With SevenNet-0 (machine-learned potential), we obtain for iron nickel boride (FeNiB2) (space group Pmn2_1, no. 31) (remark: doubtful: it relaxed to a cell whose proportions differ from the given one's by over 8%) a volume of 8.0 Å³/atom.
Calculations on NiCu intermetallic (space group P-6m2, no. 187) with GGA-PBE yield a volume of 11.3 Å³/atom.
Calculations on Li8SnO6 (space group P63cm) with rigid-ion Morse (force field) yield an elastic constant C44 of 25.71 GPa, a Poisson's ratio (Hill average) of 0.403, a longitudinal speed of sound in a polycrystal of 6.634 km/s, a transverse speed of sound in a polycrystal of 2.670 km/s and an elastic Debye temperature of 416.5 K.
Calculations on indium scandium aluminum oxide (InScAl2O6) (space group P2_1/c, no. 14) (+0.5% biaxial strain parallel to (001)) with r²SCAN yield a volume of 11.0 Å³/atom.
With GGA-PBE, we obtain for Ag2BiAsSnS6 (space group P312, no. 149) (remark: doubtful) a density of states within about 0.4 eV of the Fermi level of 0.111 states/eV per atom.
With GFN1-xTB (tight binding), we obtain for SiGe (space group Pmma, no. 51) (-2% biaxial strain parallel to (100)) (remark: without LO-TO splitting) a highest zone-center phonon of 445 cm-1. Experiment gives Si0.5Ge0.5 (diamond-type random alloy, Fd-3m) a highest zone-centre phonon of 490 cm⁻¹ (film, 300 K, Raman scattering).
With GGA-PBE, we obtain for InFeNP (space group Pmm2, no. 25) a density of states within about 0.2 eV of the Fermi level of 0.491 states/eV per atom.
Calculations on thallium nickel oxide (TlNiO3) (space group R3c, no. 161) with GGA-PBE yield a volume of 11.1 Å³/atom. As measured, TlNiO3 (P21/c) has a volume of 10.66 Å³/atom (diffraction).
Calculations on a two-dimensional crystal of SbP (in-plane strain: +1.5%, biaxial) with revPBE+SOC yield a calculated smallest direct gap of 0.473 eV.
With GGA-PBE, we obtain for InGaNAs (space group R3m) a formation energy of 0.03 eV/atom.
Calculations on cesium lithium tantalum oxide (CsLiTa2O6) (space group Fm-3m, no. 225) with GGA-PBE yield a formation energy of -2.54 eV/atom.
With GGA-PBE, we obtain for B1 HfC ((001) plane strained biaxially by -2.4%, remaining dimensions unchanged) (remark: without LO-TO splitting) a highest zone-center phonon of 497 cm-1.